## Ba6SrPdSn8O24 (space group No. 38)
r2SCANh results
calculated bandgap energy: 2.14 eV

## SrAl4O7 (space group No. 15)
HSE results
average volume per atom: 13.1 Å³ per atom
expt.: volume 13.03 Å³/atom (diffraction)

## Pt2GaO6 (space group No. 136)
r²SCAN results
site magnetic moment (max.): 0.13 μB
saturation magnetic polarisation Js: 0.10 T
magnitude of the spin polarization at the Fermi level: 13 %
ferromagnetic stabilization energy relative to the lowest competing magnetic order: 5 meV per magnetic atom

## (010)-oriented Ti3TaNbC4N surface (space group No. 8)
r²SCAN results
workfunction: 3.45 eV

## Mn8Sb15O29(AsO4) (space group No. 6), neutral missing oxygen atom (v(O))
r2SCAN+U results
vacancy-induced change in total magnetic moment: 0.00 μB

## Ca2AuN (space group R-3m)
r2SCANh results
average volume per atom: 20.2 Å³ per atom
expt.: Ca2AuN (Cmcm): volume 19.89 Å³/atom (diffraction)

## KAg(CN)2 (space group P-31c)
HSE results
calculated bandgap energy: 4.06 eV

## Cd30SnSe21S11 (space group No. 8), silver interstitial (Ag(i))
r2SCAN+rVV10 results
remark: may include the filling of a band
single-atom silver binding energy in the host: 0.18 eV

## La17GdCu6O36 (space group No. 12)
HSE results
remark: the magnetic order is undecided
magnetic moment: 0.12 μB/atom

## (021)-oriented BeZnGa2As2Te2 surface (space group No. 17)
r²SCAN results
E_surf: 0.53 J/m^2

## Sr2AuO2Cl (space group No. 166)
HSE results
calculated bandgap energy: 3.90 eV

## Cs2SnO3 (space group No. 63)
r²SCAN results
calculated bandgap energy: 3.25 eV

## Li2MgSiTe3Se (space group No. 7)
r²SCAN results
magnetic moment: 0.00 μB/atom

## B7AsO12 (space group No. 2)
r²SCAN results
magnetic moment: 0.00 μB/atom

## HfZrAu2 (space group P4mm), (001) surface, slab: large
learned potential, on a structure that it relaxed and DFT didn't results
E_ads(H) from an ML potential on its own relaxed geometry without DFT relaxation: 0.00 eV
adsorption energy of OH predicted by a machine-learned interatomic potential on its own optimized structure, with no DFT optimization: -0.60 eV
E_ads(H) − E_ads(OH) (ML potential energies and geometry, not DFT-relaxed): 0.60 eV

## NiAl2O4 (space group No. 1)
r2SCAN+U results
shear modulus μ: 102 GPa
elastic modulus: 264 GPa